First-principles data

At the DFT-LDA level, an O_{i}^{×} center in TiMn2O6 (P-31m) (27-atom cell) (remark: not the ground state) shows a total spin magnetic moment of the cell of 18 Bohr magnetons and a maximum site-projected spin moment of 2.804 Bohr magnetons.

According to PBEsol+SOC, an Er_{Sc} center in thortveitite (Sc2Si2O7) (C2/m) (1 in 8) (remark: doubtful) has a total spin magnetic moment of the cell of 2.852 Bohr magnetons, a maximum site-projected spin moment of 2.738 Bohr magnetons and a largest magnitude of the atomic orbital moment μL of 3.106 Bohr magnetons.

According to GGA-PBEsol, a Na_{In} center in chalcopyrite AgInS2 (1 in 8) has an energy of substitution of 1.2 eV.

According to r2SCAN meta-GGA, Hf2Ru6C (Fm-3m) has a V/N of 14 Å^3/atom.

At the r2SCAN+D3(BJ) level, Sn3S4Se2 (C2/m) shows a direction-averaged hole mass mh (harmonic mean) of 0.480 m₀.

According to r2SCAN+SOC, a Hf_{Zr} center in Zr4CoAg (P4/mcc) (1 in 16) has a theoretical ε(lowest unoccupied) − ε(highest occupied) of 0.000 eV.

According to HSE06 hybrid DFT, ordered Ta0.5Nb0.5V5 (C2/m) has a theoretical VBM–CBM gap of 0.0 eV.

At the r2SCAN+SOC level, W substituting for Sc in ScNbC2 (P63/mmc) (1 in 8) (remark: doubtful: it includes the strain energy of another functional's geometry) shows an energy of substitution of 0.8 eV.

At the HSE06 hybrid DFT level, Ti3Cu4Si2 (P-62m) shows a DOS within ~0.4 eV of EF of 0.336 states/eV per atom.

At the r2SCAN+D3(BJ)-ATM level, a Mg_{Sc} center in ScRh3C (Pm-3m) (1 in 8) shows a theoretical ε(lowest unoccupied) − ε(highest occupied) of 0.000 eV.

At the HSE06 hybrid DFT level, fluorite-type PtIn2 shows a DOS within ~0.4 eV of EF of 0.350 states/eV per atom.

At the DFT-LDA level, a Re_{Mn} center (next to 2 Co, 4 Fe and 6 Mn) in Mn2FeCo (Pmm2) (1 in 16) shows a DOS within ~0.4 eV of EF of 1.202 states/eV per atom.

At the WC level, the (100) surface of La2FeAlO6 (I4/m) (10.8 Å film) (remark: not the ground state) shows an electron affinity of 4.5 eV.

According to r2SCAN meta-GGA, the (10-10) surface plane of Sc2Hf3N4 (P-3m1) (5.5 Å film) has a DOS within ~0.2 eV of EF of 0.583 states/eV per atom.

According to r2SCAN meta-GGA, the (11-20) surface plane of ordered In0.25Al0.75P0.5As0.5 (R3m) (10.0 Å film) has an ionization potential of 5.6 eV.

At the r2SCAN meta-GGA level, the (100) surface plane of BaAgGaGe2 (I-4m2) (9.2 Å film) shows a DOS within ~0.2 eV of EF of 0.363 states/eV per atom.

According to vdW-DF2, a neutral Sn vacancy (next to 2 Ge and 2 Si) in SnGe2Si4 (Imm2) (28-atom cell, from the pure elements) (remark: doubtful: it includes the strain energy of another functional's geometry) has a formation enthalpy of 1.0 eV.

At the BEEF-vdW level, Zr8Ge2C3N3 (P-3m1) shows a DOS within ~0.4 eV of EF of 0.310 states/eV per atom.

According to GGA-PBEsol, Co4NiAl3 (Cmmm) has a V/N of 11 Å^3/atom.

According to GGA-PBEsol, a v_{N}^{×} center (site 2 of 6) in NbW4AlN6 (P3m1) (48-atom cell, from the pure elements) has a formation enthalpy of 1.4 eV.

According to r2SCAN+rVV10, CaSb2O4 (C2/m) has a theoretical direct gap Eg,dir of 3.322 eV.

At the GGA-PBEsol level, an As_{Mo} center in BaMoO4 (C2/c) (1 in 4) shows an energy of substitution of 5.2 eV.

According to MACE-MPA-0 (machine-learned potential), an In_{Se}^{×} center in In3SbSe2 (I4/mmm) (30-atom cell, from the pure elements) has a formation enthalpy of 1.1 eV.

According to HSE12, ordered Zr0.5Ti0.5O2 (I-4m2) has a theoretical VBM–CBM gap of 4.3 eV. As measured, Zr0.5Ti0.5O2 (alloy, Pbcn) has a band gap of 3.65 eV (diffuse reflectance at room temperature).